Calculated properties

Within PW91, ScInYN$_{3}$ (P3m1, trigonal) (remark: doubtful) is found to have a hole mass (harmonic mean over directions) of 0.556 m_e.

Al$_{3}$NP$_{2}$ (P3m1, trigonal) was studied in SevenNet-0 (machine-learned potential), where its shear modulus (Hill average) equals 37.00 GPa, its Young's modulus (Hill average) equals 99.31 GPa, its elastic constant C11 equals 141.2 GPa, its elastic constant C12 equals 77.13 GPa, its elastic constant C13 equals 76.64 GPa and its elastic constant C33 equals 217.2 GPa.

CaAl$_{2}$Ge$_{2}$ (P$\bar{3}$m1, trigonal) was studied in PBEsol, where its density of states within about 0.2 eV of the Fermi level equals 0.121 states/eV per atom, its Drude plasma energy (mean over directions) equals 2.038 eV, its Drude plasma energy (in the basal plane) equals 2.242 eV, its Drude plasma energy (along c) equals 1.550 eV, its resistivity times mean free path, ρλ (mean over directions) equals 63.20 10⁻¹⁶ Ω m² and its resistivity times mean free path, ρλ (in the basal plane) equals 54.50 10⁻¹⁶ Ω m².

B2 LuAu ((001) biaxial strain, ε = +1.5%) was studied in PBEsol, where its resistivity from phonons at 300 K (in the basal plane) equals 19.26 μΩ cm, its resistivity from phonons at 300 K (along c) equals 19.81 μΩ cm, its electron-phonon coupling constant λ equals 0.467 and its electrons' mean free path at 300 K equals 6.130 nm.

zinc-blende AlP ((001) biaxial strain, ε = +1.5%) was studied in PET-OMAD-S (machine-learned potential), where its energy relative to the unstrained cell equals 3.237 meV/atom and its mean in-plane stress, positive in tension equals 1.691 GPa.

Sc$_{3}$AlN$_{4}$ (I4/mmm, tetragonal) was studied in optB88-vdW (remark: doubtful), where its mean electron effective mass equals 0.23 m_e.

antifluorite Li$_{2}$Se (uniaxially strained by -2% along [111]) was studied in PBEsol, where its volume equals 17.4 Å³/atom. In the lab, unstrained Li2Se (Fm-3m) shows a volume of 18.05 Å³/atom (diffraction).

Nb was studied in PBEsol, where its bulk modulus equals 181 GPa. In the lab, it shows a bulk modulus of 170 GPa (polycrystal, 293 K).

SbGaP$_{2}$ (R3m, rhombohedral) was studied in LDA (remark: doubtful: it includes the strain energy of another functional's geometry), where its formation energy equals 0.08 eV/atom.

NaCl-type LuS ((001) biaxial strain, ε = +0.75%) was studied in r²SCAN, where its volume equals 19.5 Å³/atom. Experimentally, unstrained LuS (Fm-3m) has a volume of 19.12 Å³/atom (diffraction).

Within PET-OMat-S (machine-learned potential), zinc-blende BeSe (F$\bar{4}$3m, cubic) (under 3 GPa pressure) is found to have a volume of 16.7 Å³/atom.

B2 PdCu (Pm$\bar{3}$m, cubic) was studied in PBE, where its volume equals 13.7 Å³/atom. Measurements on it find a volume of 13.34 Å³/atom (diffraction).

Within PBEsol, LaIr$_{3}$B$_{2}$ (P6/mmm, hexagonal) is found to have a resistivity from phonons at 300 K (along c) of 39.39 μΩ cm.

TaWMo$_{2}$ (Fm$\bar{3}$m, cubic) was studied in r²SCAN, where its formation energy equals -0.14 eV/atom.

Mg$_{3}$HgSe$_{4}$ (P$\bar{4}$3m, cubic) was studied in PET-OMat-S+D3(BJ) (machine-learned potential) (remark: without LO-TO splitting), where its highest zone-center phonon frequency equals 301 cm-1.

Within PBEsol, InI (Cmcm, orthorhombic) (under 1 GPa pressure) is found to have a lattice constant a of 4.687 Å, a lattice constant b of 12.29 Å, a lattice constant c of 4.615 Å, a density of 6.041 g/cm³, a mean distance to the nearest neighbour of 3.182 Å and a shortest distance from I to its first shell of neighbours of 3.182 Å. In the lab, InI (Cmcm) shows a = 4.763, b = 12.781, c = 4.909 Å (diffraction, on the paper's own axes). In the lab, InI (orthorhombic, Cmcm) at ambient pressure shows a density of 5.32 g/cm³ (298 K).

Within LDA, TaHfC$_{2}$ (P4/mmm, tetragonal) is found to have an elastic constant C13 of 118.3 GPa, an elastic constant C33 of 721.3 GPa, an elastic constant C44 of 197.1 GPa, a Poisson's ratio (Hill average) of 0.205, a longitudinal speed of sound in a polycrystal of 6.638 km/s and a transverse speed of sound in a polycrystal of 4.042 km/s.

AlAs was studied in r²SCAN, where its volume equals 22.9 Å³/atom. In the lab, it shows a volume of 22.67 Å³/atom (diffraction).

A15 Mo3Ge (Pm-3n) was studied in PBEsol (remark: doubtful), where its density of states within about 0.2 eV of the Fermi level equals 0.436 states/eV per atom.

delta′-NbN was studied in r²SCAN, where its lowest optical phonon at the zone centre (negative if imaginary) equals 174.5 cm⁻¹, its resistivity from phonons at 300 K (in the basal plane) equals 19.65 μΩ cm, its resistivity from phonons at 300 K (along c) equals 15.68 μΩ cm, its electron-phonon coupling constant λ equals 0.184 and its electrons' mean free path at 300 K equals 15.44 nm. Experimentally, NbN (phase not stated) has a resistivity of 60 μΩ cm (293 K), a resistivity of 78 μΩ cm and an electron–phonon coupling constant of 0.95 (femtosecond pump-probe reflectivity).

LiAg (R-3m) was studied in PET-OMAD-S (machine-learned potential), where its volume equals 15.0 Å³/atom. As measured, LiAg (Pm-3m) has a volume of 15.90 Å³/atom (diffraction).

Mo (Im-3m) was studied in vdW-DF2, where its volume equals 16.8 Å³/atom. In experiments on it, the volume is 15.58 Å³/atom (diffraction).

B11 TiAg (P4/nmm, tetragonal) was studied in r²SCAN, where its resistivity times mean free path, ρλ (along c) equals 20.57 10⁻¹⁶ Ω m².

Within LDA (VWN), Ir3Pd (Pm-3m) is found to have a density of states within about 0.4 eV of the Fermi level of 1.410 states/eV per atom.

Within PBE, AlB2-type LuB$_{2}$ is found to have a density of states within about 0.4 eV of the Fermi level of 0.286 states/eV per atom.

ZrVB$_{2}$ (P4/mmm, tetragonal) was studied in PBE, where its density of states within about 0.2 eV of the Fermi level equals 0.390 states/eV per atom and its mean Fermi velocity equals 6.095 10⁵ m/s.

Within SevenNet-0 (machine-learned potential), Ta2TiC3 (P-3m1) is found to have a formation energy of -0.77 eV/atom.

Within HSE06@PBE, K$_{3}$Sb (P6$_{3}$/mmc, hexagonal) is found to have a calculated band gap of 1.00 eV. In the lab, it shows a band gap of 1.1 eV (α).

AlIn$_{3}$ (Pm$\bar{3}$m, cubic) was studied in PBEsol, where its density equals 6.554 g/cm³, its mean distance to the nearest neighbour equals 3.216 Å, its lattice constant a equals 4.549 Å, its mean distance from Al to its 12 nearest neighbours equals 3.216 Å and its mean distance from In to its 12 nearest neighbours equals 3.216 Å.

BaZn (Pm$\bar{3}$m, cubic) was studied in PET-OMAD-S (machine-learned potential), where its shear modulus (Hill average) equals 15.45 GPa, its Young's modulus (Hill average) equals 37.94 GPa, its elastic constant C11 equals 39.66 GPa, its elastic constant C12 equals 15.00 GPa, its elastic constant C44 equals 17.97 GPa and its Poisson's ratio (Hill average) equals 0.228.

Within PET-OMAD-S (machine-learned potential), Hf$_{2}$ZrC$_{3}$ (I4/mmm, tetragonal) is found to have a shear modulus (Hill average) of 150.8 GPa, a Young's modulus (Hill average) of 369.2 GPa, an elastic constant C11 of 419.5 GPa, an elastic constant C12 of 167.7 GPa, an elastic constant C13 of 83.08 GPa and an elastic constant C33 of 504.3 GPa.

Within B3LYP, half-Heusler TiCoSb (F$\bar{4}$3m, cubic) is found to have a calculated band gap of 1.94 eV.